DFT results

tetragonal zirconium oxide was studied in PBE0, where its theoretical widest DOS gap near the Fermi level E_F equals 6.446 eV and its theoretical ε(lowest unoccupied) − ε(highest occupied) equals 6.446 eV. Experiment gives ZrO2 (P42/nmc) a band gap of 5.8 eV (tetragonal).
Within HSEsol, ZrSiC₂ [P3m1] is found to have a theoretical widest DOS gap near the Fermi level E_F of 0.951 eV and a theoretical ε(lowest unoccupied) − ε(highest occupied) of 0.951 eV.
Within HSE03, BaFe2S4 [P63] is found to have a theoretical widest DOS gap near the Fermi level E_F of 2.181 eV, a theoretical ε(lowest unoccupied) − ε(highest occupied) of 2.181 eV and a largest on-site spin moment of 3.505 Bohr magnetons.
the magnesium zinc oxide MgZn₅O₆ [P3m1] was studied in HSE06@PBE, where its theoretical widest DOS gap near the Fermi level E_F equals 2.838 eV and its theoretical ε(lowest unoccupied) − ε(highest occupied) equals 2.838 eV.
Within PBE0, tin at the lead position (next to 2 S and 4 Se) in ordered PbS₀.₅Se₀.₅ [P4mm] (1 out of 16) is found to have a theoretical widest DOS gap near the Fermi level E_F of 1.078 eV and a theoretical ε(lowest unoccupied) − ε(highest occupied) of 1.078 eV. In experiments on undoped PbS0.5Se0.5 (alloy, Fm-3m), the band gap is 0.33 eV (300 K).
Ba2ZnGe2O7 [P-421m] was studied in PBEsol, where its theoretical widest DOS gap near the Fermi level E_F equals 3.185 eV and its theoretical ε(lowest unoccupied) − ε(highest occupied) equals 3.185 eV.
Within HSE06@PBE, ordered Hf₀.₂₅Zr₀.₇₅O₂ [I4̄2m] is found to have a theoretical widest DOS gap near the Fermi level E_F of 6.186 eV and a theoretical ε(lowest unoccupied) − ε(highest occupied) of 6.186 eV.
Within rev-vdW-DF2, As substituting for Se in WMoSe2Te2 [P-6m2] (1 in 8) (remark: doubtful) is found to have a theoretical widest DOS gap near the Fermi level E_F of 0.396 eV.
Within r2SCAN0, silicon at the antimony position in paraelectric antimony sulphoiodide (1 out of 8) is found to have a theoretical widest DOS gap near the Fermi level E_F of 2.711 eV, a theoretical ε(lowest unoccupied) − ε(highest occupied) of 2.711 eV, a M_tot per cell of 1 Bohr magnetons and a largest on-site spin moment of 0.281 Bohr magnetons. In the lab, undoped SbSI (paraelectric orthorhombic Pnma) shows a band gap of 1.89 eV (single crystal, 300 K, optical absorption spectroscopy).
A neutral nitrogen vacancy defect (site 3 of 4) in scandium aluminum nitride Sc₅AlN₆ [P2/m] (24 atoms/cell) was studied in r2SCAN, where its theoretical widest DOS gap near the Fermi level E_F equals 0.475 eV and its theoretical ε(lowest unoccupied) − ε(highest occupied) equals 0.000 eV.
S substituting for As in B2AsSb [R3m] (14.3% S) was studied in LDA (remark: doubtful: the k-points may have missed a band edge, or a crossing of bands), where its theoretical widest DOS gap near the Fermi level E_F equals 0.639 eV.
ordered GaP₀.₂As₀.₈ [Cm] was studied in GLLB-SC, where its theoretical widest DOS gap near the Fermi level E_F equals 1.321 eV and its theoretical ε(lowest unoccupied) − ε(highest occupied) equals 1.321 eV. As measured, GaP0.2As0.8 (alloy, F-43m) has a band gap of 1.65 eV (300 K, direct, electroreflectance).
Al2AsSb [R3m] was studied in r2SCAN, where its theoretical widest DOS gap near the Fermi level E_F equals 0.896 eV and its theoretical ε(lowest unoccupied) − ε(highest occupied) equals 0.896 eV.
Within LDA, a neutral gallium vacancy defect (site 2 of 2) in scandium indium gallium oxide ScInGa₂O₆ [R3] (40 atoms/cell) is found to have a theoretical widest DOS gap near the Fermi level E_F of 2.529 eV and a theoretical ε(lowest unoccupied) − ε(highest occupied) of 0.203 eV.
Al₂GeSiO₇ [Cm] was studied in HSE06@PBE, where its theoretical widest DOS gap near the Fermi level E_F equals 5.713 eV and its theoretical ε(lowest unoccupied) − ε(highest occupied) equals 5.713 eV.
Within HSE06@PBE, a neutral beryllium-on-zinc antisite defect in beryllium zinc selenide BeZnSe₂ [P3m1] (36 atoms/cell) is found to have a theoretical widest DOS gap near the Fermi level E_F of 3.316 eV and a theoretical ε(lowest unoccupied) − ε(highest occupied) of 3.316 eV.